{"compound": "Ra2YMoO6", "space_group": "Fm-3m", "method": "PBEsol+U", "computed energy band gap [eV]": 0.00}
{"compound": "TiNi2In", "space_group": "Fm-3m", "experiment": "formation enthalpy -114 kJ/mol (298 K, direct reaction calorimetry)", "method": "AM05", "remark": "doubtful: it includes the strain energy of another functional's geometry", "formation enthalpy [eV per atom]": -0.39}
{"compound": "Cu₂In", "space_group": "Fd3̄m", "experiment": "Cu2In (η, P63/mmc): formation enthalpy -24 kJ/mol", "method": "rMS-RPBEl", "formation enthalpy [eV per atom]": -0.04}
{"compound": "Ba₂AsI", "space_group": "R3̄m", "method": "SG4", "VRH shear modulus G [GPa]": 14.15, "modulus of elasticity (Hill average) [GPa]": 35.92, "single-crystal elastic constant C11 [GPa]": 47.99, "single-crystal elastic constant C12 [GPa]": 15.30, "single-crystal elastic constant C13 [GPa]": 17.96}
{"compound": "rock-salt PbTe", "space_group": "Fm3̄m", "system": "+3.6% uniaxial strain along [111]", "experiment": "unstrained PbTe (rocksalt, Fm-3m): smallest direct gap 0.32 eV (300 K)", "method": "DD-RSH-CAM", "computed minimum direct band gap [eV]": 0.993}
{"compound": "Ga₃PAsSb", "space_group": "Imm2", "method": "sX-LDA", "computed minimum direct band gap [eV]": 0.702}
{"compound": "Ga₃BP₄", "space_group": "R3m", "method": "GGA-PBEsol", "bulk modulus B0 [GPa]": 96}
{"compound": "CsKS", "space_group": "F4̄3m", "method": "GGA-PBEsol", "remark": "doubtful", "directional harmonic mean hole mass ⟨1/mh*⟩⁻¹ [m0]": 2.155}
{"compound": "CoPt₈", "space_group": "I4/mmm", "method": "PET-OMat-S (machine-learned potential)", "lowest zone-center optical phonon frequency (negative if imaginary) [cm⁻¹]": 86.01}
{"compound": "CsHgBrICl", "space_group": "P2₁/m", "method": "r²SCAN", "computed energy band gap [eV]": 2.51}
{"compound": "Al₂In₂AsBi₃", "space_group": "Pmm2", "method": "GGA-PBEsol", "V/N [Å^3/atom]": 32.2}
{"compound": "Sn4SiS4Se6", "space_group": "P3m1", "method": "PET-OMAD-S+D3(BJ) (machine-learned potential)", "lowest zone-center optical phonon frequency (negative if imaginary) [cm⁻¹]": 18.57}